rhombohedral AgGaO2 (silver gallate) (R3m) was studied in PBE, where its lattice constant a equals 3.010 Å, its c-axis length equals 18.57 Å, its theoretical density equals 7.162 g/cm3 and its mean nearest-neighbor separation equals 2.060 Å.
rhombohedral As3 Ga4 In1 P2 (R3m) was studied in PET-MAD-S 1.6 (machine-learned potential), where its V/N equals 22.9 A^3/atom.
Within SCAN, monoclinic Al1 B2 In3 N6 (Cm) is found to have an effective mass of electrons of 0.22 m_e.
hexagonal ZrS (zirconium monosulfide) (P6_3/mmc) was studied in PBEsol (remark: doubtful), where its DOS near E_F (about ±0.2 eV) equals 0.360 states/eV per atom and its average Fermi velocity equals 4.451 10⁵ m/s.
Within PBEsol, KInSn (F-43m) is found to have a lowest ω_opt(Γ) (< 0 if imaginary) of 118.2 cm-1.
monoclinic Mo2 S5 Se3 W2 (Cm) was studied in GFN1-xTB (tight binding), where its effective mass of electrons equals 0.87 m_e.
Within SCAN, orthorhombic Al3 B5 C1 (Amm2) is found to have a computed energy gap of 0.00 eV.
Within HSE06@PBE, NbPO5 (P4/nmm) (-2% biaxial strain in the (001) plane) is found to have a computed min. direct gap of 5.753 eV.
Within PBEsol, monoclinic Hf1 O8 Si2 Sn1 (Pm) is found to have an effective mass of electrons of 0.47 m_e.
ScMn2 (P63/mmc) (on the lattice of TaMn2) was studied in LDA, where its computed energy gap equals 0.00 eV.
Within PET-OMat-S (machine-learned potential), trigonal Cr1 N3 Nb1 Ti1 (P3m1) (biaxial ε_∥ = +2%, (11-20) plane) is found to have an E(ε) − E(0) of 9.585 meV per atom and a direction-averaged in-plane stress σ_ip (positive for tension) of 7.702 GPa.
Within PBE+D3(BJ), hexagonal Ga2 Se1 Te1 (P6_3mc) is found to have a lattice constant a of 3.934 Å, a c-axis length of 16.27 Å, a theoretical density of 5.271 g/cm3, a mean nearest-neighbor separation of 2.512 Å, a minimum distance from Se to its nearest neighbors of 2.529 Å and a longest Se–X distance (X = first-shell neighbor) of 2.529 Å.
Within HSE06, Mn2Ta2O7 (Fd-3m) (remark: not the ground state) is found to have a computed energy gap of 3.19 eV.
Within PBEsol, Sn2HfRuO6 (P4/mmm) (at 8 GPa) is found to have a DOS near E_F (about ±0.2 eV) of 0.379 states/eV per atom, a spin polarisation of the electronic states near the Fermi level of 9.96 % and a largest single-site spin moment (m_max) of 0.598 μ_B.
Within LAK, monoclinic Mg1 Se2 Zn1 (Cm) is found to have an effective mass of electrons of 0.20 m_e.
When Mg3As2 (Pn-3m) is measured, the volume is 22.70 Å³/atom (diffraction). trigonal trimagnesium diarsenide was studied in PET-OMat-S (machine-learned potential), where its V/N equals 21.6 A^3/atom.
Within HSE06@PBE, a sheet of GaSe (-1% uniaxial strain along a shortest lattice vector) is found to have a computed min. direct gap of 2.776 eV.
As measured, unstrained CuGaO2 (Pna21) has a band gap of 1.47 eV (powder, diffuse reflectance absorption edge). Within HSEsol, 2H-copper(I) gallium oxide ((0001) plane strained biaxially by +3%, remaining dimensions unchanged) is found to have a computed min. direct gap of 3.430 eV.
Experimentally, NaI (Fm-3m) has a melting point of 933 K (evaluated literature value). cubic NaI (sodium iodide) (Fm-3m) was studied in r2SCAN, where its melting temperature equals 889.4 K.
Within PBEsol, a sheet of SnGeBi4Te8 (+1% uniaxial strain in its plane, at right angles to a shortest lattice vector) (remark: doubtful) is found to have an electron affinity of 4.97 eV.
Within PET-OMAD-S (machine-learned potential), rhombohedral Mg1 O5 Zn4 (R3m) (biaxial ε_∥ = -0.75%, (0001) plane) is found to have a V/N of 11.7 A^3/atom.
Within r2SCAN, orthorhombic Nb1 O10 Ta3 (Pmm2) (+4.5% [001] uniaxial strain) is found to have a longest Ta–X distance (X = first-shell neighbor) of 2.290 Å and a strain averaged over the two transverse directions of -1.353 %.
Within LAK, a freestanding sheet of Sb2 Se1 Te2 (strained +1.5% along both in-plane axes) (remark: doubtful) is found to have a VBM depth below vacuum of 5.01 eV.
Within r2SCAN, monoclinic Ge1 Si4 Sn3 (Cm) (biaxial ε_∥ = -1.2%, (001) plane) is found to have a DOS near E_F (about ±0.2 eV) of 0.017 states/eV per atom, an E(ε) − E(0) of 2.853 meV per atom and a direction-averaged in-plane stress σ_ip (positive for tension) of -1.508 GPa.